Crystal  Symmetry  Case  Theory  Remark  Result  experiment
Ni-Ti-In compound Ni2TiIn  Fm-3m  -  vdW-DF3-opt2  -  mean atomic volume 14.0 Å³/atom  -
hexagonal perovskite Nb4Ba5O15  -  r2SCAN-optimized structure  CAM-B3LYP  -  calculated bandgap 7.25 eV  band gap = 3.59 eV (powder, UV-vis diffuse reflectance)
o-Ni4B3  -  -  PBE  -  lattice constant a 11.958 Å; b lattice parameter 3.000 Å; c-axis length 6.578 Å  a = 11.954, b = 2.982, c = 6.568 Å (diffraction, on the paper's own axes)
L10 AlTi  -  -  vdW-DF3-opt2  -  isotropic shear modulus 70.4 GPa; polycrystalline Young's modulus E 176 GPa; effective isotropic Poisson ratio 0.252; elastic tensor component C11 207 GPa; elastic tensor component C12 61.6 GPa; elastic tensor component C13 88.8 GPa  AlTi (γ, P4/mmm): shear modulus = 75.7 GPa (298 K), Young's modulus = 170 GPa (approximate value), Poisson's ratio = 0.238
InTe (indium telluride)  Fm-3m  -  HSE06+D3  -  heat of formation -0.35 eV atom⁻¹  InTe (I4/mcm): formation enthalpy = -17.2 kcal/mol, or -0.373 eV/atom (298 K)
ordered chalcopyrite SnZnP2  -  -  PBE  without LO-TO splitting  top zone-centre optical mode 337 1/cm  -
CoSb2O6  P42/mnm  -  HSE06  -  heat of formation -1.48 eV atom⁻¹  -
pyrite-type MnS2  -  -  AM05  -  spin contribution to the Mn magnetic moment 1.02 μB  ordered moment = 5 μB (for Mn, 4.2 K)
V2CAs  P63/mmc  -  PBEsol  -  magnetization M 0.00 μ_B/atom  -
hübnerite (WMnO4)  -  -  vdW-DF3-opt2, under hydrostatic pressure  -  bulk modulus K 132 GPa  bulk modulus = 131 GPa (single crystal, high-pressure single-crystal diffraction of Macavei and Schulz)
bixbyite La2O3  -  -  r2SCAN0  -  mean atomic volume 18.2 Å³/atom  volume = 18.62 Å³/atom (diffraction)
Heusler Pd2HfAl  Fm-3m  -  r2SCAN+D3  -  mean atomic volume 16.0 Å³/atom  -
LiAlSi2O6  C2/c  -  r2SCAN+rVV10  -  atomization energy per atom 6.29 eV atom⁻¹  -
Cs4GeP4Se12  Pca21  -  vdW-DF2  -  mean atomic volume 35.7 Å³/atom  volume = 32.01 Å³/atom (293 K, diffraction)
C15 Pt2Nd  -  -  AM05  -  mean atomic volume 18.9 Å³/atom  volume = 18.98 Å³/atom (diffraction)
fcc Ca  -  -  r2SCANh  -  elastic tensor component C33 23.3 GPa; elastic tensor component C44 18.0 GPa; elastic tensor component C66 18.0 GPa  C44 = 16.3 GPa (fcc, single crystal, 295 K)
tetragonal ADA (NH6AsO4)  -  -  HSEsol  -  lattice constant a 7.450 Å; c-axis length 8.087 Å  a = 7.699 Å (298 K)
stage-1 RbC8  -  -  HSEsol  -  lattice constant a 4.933 Å; b lattice parameter 8.544 Å; c-axis length 22.103 Å  a = 4.926, b = 8.532, c = 22.471 Å (X-ray diffraction, on the paper's own axes)
Th3N4  R-3m  -  r2SCAN+D4  -  lattice constant a 3.867 Å; c-axis length 27.329 Å  a = 3.871, c = 27.385 Å (Al4C3 type, 298 K, X-ray powder diffraction)
RTP (RbTiO5P)  -  -  rev-vdW-DF2  -  calculated smallest direct band-gap energy Eg,dir 3.13 eV  optical gap = 3.35 eV (along b, polarized transmission)
xenotime YPO4  -  -  revPBE  -  frequency of the highest optical mode at Γ with LO–TO splitting 1120 1/cm  -
CsGdHgSe3 (cesium gadolinium mercury selenide)  Cmcm  -  r2SCAN  -  heat of formation -1.45 eV atom⁻¹  -
filled skutterudite Fe4CeP12  Im-3  -  HSE06  -  isotropic shear modulus 143 GPa; polycrystalline Young's modulus E 332 GPa; effective isotropic Poisson ratio 0.158; elastic tensor component C11 368 GPa; elastic tensor component C12 58.9 GPa; elastic tensor component C13 58.9 GPa  -
wurtzite CdSe  -  -  PBEsol  -  static dielectric constant ε0 11.1  static permittivity = 10.6 (hexagonal, 298 K)